optB88-vdW predicts that PtPdSe4 (platinum palladium selenide) (P2_1/c) (-0.5% biaxial strain in the (001) plane) has a volume of 23.1 Å³ per atom.

LDA predicts that Ta (Im-3m) has a density of states within about 0.2 eV of the Fermi level of 1.264 states/eV per atom and a mean Fermi velocity of 6.404 10⁵ m/s.

r2SCAN predicts that Zr4Hf3N7 (zirconium hafnium nitride) (C2/m) (+2% biaxial strain in the (001) plane) has a density of states within about 0.4 eV of the Fermi level of 0.291 states/eV per atom, an energy relative to the unstrained cell of 14.30 meV/atom and a mean in-plane stress, positive in tension of 9.626 GPa.

PBE+U predicts that Gd2Au2Ga6Si3 (gadolinium gold gallium silicide) (I4mm) has a magnetic moment of 0.00 μB per atom.

r2SCAN gives ordered Cd0.5Zn0.5Ge2O5 (Amm2) a volume of 11.3 Å³ per atom.

PBE0@PBE gives GeBi3SbSe7 (P3m1) (remark: doubtful: the step to a band edge, which was taken from another method's bands, may not hold here) a theoretical band gap of 0.97 eV.

PET-OMAD-S (machine-learned potential) gives LaSb2As3 (P-6m2) (-0.75% biaxial strain in the (10-10) plane) a volume of 25.7 Å³ per atom.

PBE gives ScInN2 (C2/m) a theoretical band gap of 1.30 eV.

PBEsol predicts that SnSi2O6 (C2/c) (+1% biaxial strain in the (100) plane) has a theoretical band gap of 3.18 eV.

PET-MAD-S 1.6 (machine-learned potential) gives Zr2Nb3N5 (zirconium niobium nitride) (R-3m) (at 1.5 GPa) a volume of 11.3 Å³ per atom.

PBE gives an atomically thin sheet of BiSb3Se2Te4 (+1% uniaxial strain along a shortest lattice vector) an ionization energy of 5.07 eV.

vdW-DF-cx gives a sheet of WReS4 a formation energy of -0.69 eV per atom.

PBE+U gives CaCrSnO5 (calcium chromium tin oxide) (C2/c) a magnetic moment of 0.25 μB per atom.

LDA gives AgGa2As2 (silver gallium arsenide) (Cmmm) a theoretical band gap of 0.00 eV.

PBEsol gives DyYN2 (dysprosium yttrium nitride) (P4/mmm) a density of 8.193 g/cm³, a mean distance to the nearest neighbour of 2.418 Å, a lattice constant a of 3.422 Å, a lattice constant c of 4.836 Å and a mean distance from the Dy site to its 6 nearest neighbours of 2.419 Å.

MACE-MPA-0 (machine-learned potential) gives Pd4SiGe3 (Pm) a bulk modulus of 116 GPa.

PET-OMAD-S+D3(BJ) (machine-learned potential) gives LiInBr2I2 (P2/m) a volume of 28.3 Å³ per atom.

PET-MAD-S 1.6 (machine-learned potential) predicts that Cd6Se5Te (Cm) has a formation energy of -0.73 eV per atom.

PBE+U gives Na6TiV2F18 (P-3m1) a magnetic moment of 0.07 μB per atom.

r2SCAN predicts that ordered PdNi3Ge3.5Si0.5 (Pm) has a density of states within about 0.4 eV of the Fermi level of 0.294 states/eV per atom.

LDA predicts that InGa2AlSb4 (Pmm2) (-0.8% biaxial strain in the (001) plane) has a theoretical band gap of 0.23 eV.

PBEsol gives ilmenite CdSnO3 (R-3) (-0.5% biaxial strain in the (0001) plane) an energy relative to the unstrained cell of 0.670 meV/atom and a mean in-plane stress, positive in tension of -1.473 GPa.

PET-OMAD-S (machine-learned potential) gives Ta2CSi (R-3m) an elastic constant C11 of 250.9 GPa, an elastic constant C12 of 151.8 GPa, an elastic constant C13 of 181.0 GPa, an elastic constant C33 of 304.8 GPa and an elastic constant C44 of -39.19 GPa.

PBEsol predicts that intermetallic IrCo5 (C2/m) has a shortest distance from Ir to its first shell of neighbours of 2.519 Å and a longest distance from Ir to its first shell of neighbours of 2.543 Å.

PBE predicts that In2AlP3 (indium aluminum phosphide) (P-3m1) has a density of states within about 0.4 eV of the Fermi level of 0.401 states/eV per atom.

MACE-MPA-0 (machine-learned potential) gives InGa3Al2N6 (P-4m2) (+3% biaxial strain in the (001) plane) an energy relative to the unstrained cell of 13.37 meV/atom and a mean in-plane stress, positive in tension of 5.805 GPa.

LDA (VWN) gives an atomically thin sheet of TiSnSe4 (titanium tin selenide) (+1.2% biaxial strain in its plane) (remark: doubtful) a density of states within about 0.2 eV of the Fermi level of 0.245 states/eV per atom.

PET-OMat-S+D3(BJ) (machine-learned potential) gives B3 aluminum monophosphide (+2.4% uniaxial strain along [110]) an energy relative to the unstrained cell of 4.220 meV/atom and a uniaxial stress, positive in tension of 2.793 GPa.

PBE gives Ta6AlSiC4 (P-6m2) a formation energy of -0.59 eV per atom.

PBEsol predicts that tantalum(V) oxide (I4/mmm) (at 2 GPa) has a volume of 18.6 Å³ per atom. Experiment gives Ta2O5 (Pmmm) at ambient pressure a volume of 12.73 Å³/atom (diffraction).

r2SCAN gives Ba2PbSnSe6 (P4/mmm) (remark: doubtful) a density of states within about 0.2 eV of the Fermi level of 0.545 states/eV per atom.

PBEsol gives YSc2InN4 (yttrium scandium indium nitride) (I-4m2) (+1.6% uniaxial strain along [110]) a lattice constant a of 4.660 Å, a lattice constant c of 9.199 Å, a density of 5.814 g/cm³, a mean distance to the nearest neighbour of 2.239 Å, a shortest distance from Y to its first shell of neighbours of 2.332 Å and a longest distance from Y to its first shell of neighbours of 2.379 Å.